Al3NPAs (Imm2), at 2.5 GPa by hybrid DFT (HSE06) -> calculated minimum direct energy gap 1.261 eV
ZrNiP (P-6m2) by PET-OMat-S (machine-learned potential) -> volume per atom 14.8 Å³ per atom
Ga2SSe2 (Cm) by DFT (PBEsol) -> bulk modulus K 34 GPa
Zn4MgSSe4 (R3m), at 3 GPa by PET-OMat-S (machine-learned potential) -> volume per atom 22.4 Å³ per atom
Ru2SrO6 (P-31m), +0.75% shear strain between [1-100] and [0001] by DFT (PBEsol) -> E_strain 0.090 meV atom⁻¹, shear stress 0.286 GPa
TiAgScS4 (Imma) by hybrid DFT (HSE06) -> calculated energy gap 0.64 eV
V4C2SSe (P-6m2) by MACE-MPA-0 (machine-learned potential) -> bulk modulus K 152 GPa
Lu2Si2O7 (C2/m), at 12 GPa by hybrid DFT (HSE06) -> volume per atom 11.7 Å³ per atom [experimental value: Lu2Si2O7 (C2/m) at ambient pressure: volume = 12.51 Å³/atom (293 K, diffraction)]
Rb2PdF2Br2 (Pmm2) by DFT (r2SCAN) -> static ε_r 5.4
CuNbHf (P4/nmm) by hybrid DFT (HSE06) -> calculated energy gap 0.00 eV
MnRb2CsO4 (I-4), on the lattice of CsRb2ReO4 by HLE17 -> magnetization M 0.25 μB/atom
Mg6SSe2Te3 (Pm), -2.4% biaxial strain in the (100) plane by DFT (PBEsol) -> static ε_r 7.7
NiGaO3 (P63/mmc), -0.5% biaxial strain in the (11-20) plane by DFT (PBEsol) -> D(E) averaged from about 0.2 eV below to about 0.2 eV above E_F 0.253 states/eV per atom, spin polarization ratio near the Fermi energy 98.93 %, highest spin magnetic moment among all atomic sites 0.765 μ_B, E_strain 0.338 meV atom⁻¹, ⟨σ_∥⟩ (tension positive) -1.128 GPa
HfLi2P2 (P-3m1) by BEEF-vdW -> volume per atom 16.6 Å³ per atom
Sr2N2F (C2/c) by hybrid DFT (HSE06) -> calculated energy gap 0.00 eV
In3Al3P4As2 (P3m1) by r2SCAN-L -> hole conductivity effective mass (directional harmonic mean) 0.287 m_0
HgCu2GeS2Te2 (Fmm2), +0.8% biaxial strain in the (010) plane by DFT (r2SCAN) -> a-axis lattice constant 8.351 Å, b 8.290 Å, lattice constant c 11.29 Å, mass density 6.114 g/cm^3, mean NN distance 2.432 Å, minimum distance from Cu to its nearest neighbors 2.328 Å
Ti2As (P4/nmm), on the lattice of Sc2As by hybrid DFT (HSE06) -> lowest zone-center optical phonon frequency (negative if imaginary) -131.6 1/cm
CoFe3Nb2 (R-3m) by MACE-MPA-0 (machine-learned potential) -> elastic stiffness coefficient c44 43.89 GPa, VRH Poisson's ratio 0.364, longitudinal wave velocity of the polycrystalline aggregate 5.243 km s⁻¹, transverse elastic wave velocity in the polycrystal 2.426 km s⁻¹, elastic-constant Debye temperature T_D 344.4 K
Ta2Se (P4/nmm) by rVV10 -> lowest zone-center optical phonon frequency (negative if imaginary) 43.30 1/cm
SnCd2Cs2Te4 (C2/m) by DFT (r2SCAN) -> volume per atom 38.9 Å³ per atom
TiHfSi (Ima2) by DFT (PBEsol) -> lowest zone-center optical phonon frequency (negative if imaginary) 119.0 1/cm, electron-phonon coupling strength λ 0.257, average distance an electron travels between collisions at 300 K 7.904 nm
CrB4 (chromium tetraboride) (Immm), +1.6% biaxial strain in the (001) plane by r2SCAN+rVV10 -> calculated energy gap 0.00 eV
Cu2CdSrAs2 (P-3m1) by DFT (r2SCAN) -> volume per atom 19.7 Å³ per atom